First-principles data

When InB3N4 in Amm2 is calculated with PET-OMat-S (machine-learned potential), the atomic volume is 10.0 Å^3/atom. We ran GGA-PBEsol on Pb<sub>2</sub>Zn<sub>3</sub>S<sub>4</sub>Se in #119 and found that its atomic volume is 24.6 Å^3/atom. When AlLi<sub>7</sub> in #2 is calculated with HSE, the atomic volume is 18.3 Å^3/atom. We ran PET-MAD-S 1.6 (machine-learned potential) on Ni<sub>5</sub>MgBaP<sub>2</sub> in #123 (+0.5% uniaxial strain along [110]) and found that its atomic volume is 15.6 Å^3/atom. When C6H8N8O8 (C2/m) at ambient pressure is measured, the volume is 9.69 Å³/atom (294 K, diffraction). When C<sub>6</sub>H<sub>8</sub>N<sub>8</sub>O<sub>8</sub> in #12 (at 1.5 GPa) is calculated with rVV10, the atomic volume is 8.9 Å^3/atom. When Ga<sub>2</sub>Hf<sub>5</sub>C<sub>3</sub> in #166 (-1.6% biaxial strain in the (10-10) plane) is calculated with MACE-MPA-0 (machine-learned potential), the atomic volume is 15.3 Å^3/atom. We ran PET-OMat-S (machine-learned potential) on Al<sub>3</sub>Ni<sub>2</sub>Co<sub>3</sub>Ti<sub>2</sub> in #99 (at 6 GPa) and found that its atomic volume is 12.0 Å^3/atom. We ran r²SCAN on SnCuZr in #62 and found that its atomic volume is 18.7 Å^3/atom. We ran GGA-PBEsol on ThNa<sub>2</sub>Sb<sub>2</sub> in #164 and found that its atomic volume is 30.9 Å^3/atom. We ran GGA-PBEsol on RuScCa<sub>2</sub>O<sub>6</sub> in #12 and found that its atomic volume is 11.8 Å^3/atom. When ZrHfPb<sub>2</sub>O<sub>6</sub> in #123 is calculated with r²SCAN, the atomic volume is 14.2 Å^3/atom. When BiHfCa<sub>2</sub>O<sub>6</sub> in #146 (+2% uniaxial strain along [1-100]) is calculated with r²SCAN, the atomic volume is 14.1 Å^3/atom.